compound; space group; case; method; remark; result; experiment
HfWMo2N4; C2/m; -; r2SCAN; -; N(E) within ~0.2 eV of EF 0.323 states/eV per atom; -
Sc4InN5; C2/m; +2% biaxial strain in the (001) plane; r2SCAN; -; "maximum first-shell bond length around indium 2.372 angstrom; εzz (z normal to the (001) plane) -1.151 %"; -
monoclinic MnSb2S4; C2/m; +1.5% biaxial strain in the (001) plane; r2SCAN; -; net spin moment 0.71 Bohr magnetons per atom; -
TiVO4; I-4m2; +1.5% biaxial strain in the (110) plane; PET-OMat-S (machine-learned potential); -; atomic volume 11.8 Å3/atom; -
BaSrPd4Sb4; C2/m; on the lattice of BaSrPd4As4; PBE; -; N(E) within ~0.2 eV of EF 0.384 states/eV per atom; -
MnFePd3Pt3; Amm2; -; PET-OMat-S (machine-learned potential); -; ΔHf -0.24 eV/atom; -
B3 AlSb; -; -; PET-MAD-S 1.6 (machine-learned potential); -; atomic volume 29.6 Å3/atom; volume = 28.86 Å³/atom (diffraction)
Ga2AlAs3; I-4m2; +1% uniaxial strain along [110]; PBE; doubtful; static k value 16.2; -
NiCo2SiGe; P-6m2; -; r2SCAN; -; N(E) within ~0.2 eV of EF 0.854 states/eV per atom; -
Mn4Ga3Al; Pmmm; -; PBEsol; -; "N(E) within ~0.2 eV of EF 0.479 states/eV per atom; spin polarization near EF -28.04 %; highest spin moment of any atom 2.383 μ_B"; -
SnSi3; P-4m2; on the lattice of GeSi3; LDA; doubtful; N(E) within ~0.2 eV of EF 0.019 states/eV per atom; -
Pt2Ni2SiGe3; Pm; +3% biaxial strain in the (001) plane; PBEsol; -; "lattice parameter a 5.610 angstrom; b-axis lattice constant 3.658 angstrom; c lattice constant 5.740 angstrom; ρ_calc 10.62 g/cm3; average nearest-neighbour interatomic distance 2.376 angstrom; shortest Ge–X distance (X in the first shell) 2.334 angstrom"; -